Calculated properties

- In2RbSe6Y3 (No. 2): r2SCAN+rVV10 Eb (hydrogenic acceptor) 21.9 meV, effective acceptor Bohr radius aA 17.4 Å, effective static dielectric constant seen by a point charge 18.9
- TaN (P63/mmc), (20-21) surface: r2SCAN meta-GGA work function φ 4.05 eV; vs measured: TaN (phase not stated): work function = 4.3 eV (film, approximate, gate metal)
- CuHf4S8 (No. 216): r2SCAN meta-GGA net magnetic moment μ 0.00 Bohr magnetons per atom
- monoclinic tantalum ditelluride (No. 12): r2SCAN+rVV10 energy barrier for interlayer sliding 3.79 meV/Å^2, barrier height for layer gliding (at the higher-barrier gap where there are two) 3.79 meV/Å^2
- CsS2Y (No. 166): HSE06 hybrid DFT calculated energy gap 3.07 eV
- La2OsSe (No. 166): r2SCAN meta-GGA enthalpy of formation -0.98 eV atom⁻¹
- Ga3F8 (Immm): DD-r2SCANH with spin-orbit coupling calculated energy gap 8.96 eV
- Y3ZrN4 (Pm-3m): r2SCAN meta-GGA calculated density 6.20 g/cc, energy relative to the most stable decomposition products 41 meV per atom, energy of cohesion 6.58 eV atom⁻¹, N(EF) 0.14 per eV per atom
- CsTe4Y (No. 125): r2SCAN+rVV10 net magnetic moment μ 0.00 Bohr magnetons per atom
- Ag3NbS4 (P-43m): r2SCAN+rVV10 bulk modulus K 27 GPa
- Ca2PbO4 (Fd-3m): the study of doping limits (r2SCAN, against HSE06's band edges) E_pin(p-type) − E_VBM 1.69 eV, n-type Fermi-level pinning position below the conduction band edge -0.91 eV
- Mg3O10P2Sn (No. 14): r2SCAN+rVV10 bulk modulus K 112 GPa
- ReSc2Si2 (No. 127): r2SCAN meta-GGA mean E_vac for a set of vacancies 2.89 eV
- AsGaO3 (No. 15): HSE06 hybrid DFT calculated Eg^dir 5.29 eV
- Ba2SrTi2O7 (I4/mmm), (001) surface: r2SCAN+rVV10 ionisation energy 3.41 eV
- Ag35La (No. 187): DFT-LDA enthalpy of formation 0.01 eV atom⁻¹
- BaCaCs4H8 (No. 129): r2SCAN meta-GGA G-modulus 9 GPa, Young's modulus (Y) 23 GPa
- CSnTi3 (No. 63): r2SCAN meta-GGA calculated energy gap 0.00 eV
- KLa4O4Te3Tl (No. 123): r2SCAN meta-GGA G-modulus 20 GPa, Young's modulus (Y) 52 GPa
- (21-30)-oriented MoSb2Y6 surface (No. 189): r2SCAN meta-GGA surface energy γ 0.95 J/m²
- (10-14)-oriented Hf2LuRe6 surface (No. 166): r2SCAN meta-GGA surface energy γ 2.95 J/m²
- CaMgO8W2 (No. 14): PBEsol ΔSCF, scaled to measurement estimated lowest 4f→5d absorption energy of Ce³⁺ 3.37 eV
- V2O5 (P4/n): r2SCAN+D4 calculated energy gap 1.58 eV; vs measured: V2O5 (Pmmn): band gap = 2.3 eV
- KLaSe2 (R-3m): the study of doping limits (r2SCAN+rVV10, against HSE06's band edges) E_pin(p-type) − E_VBM 0.51 eV, n-type Fermi-level pinning position below the conduction band edge -0.32 eV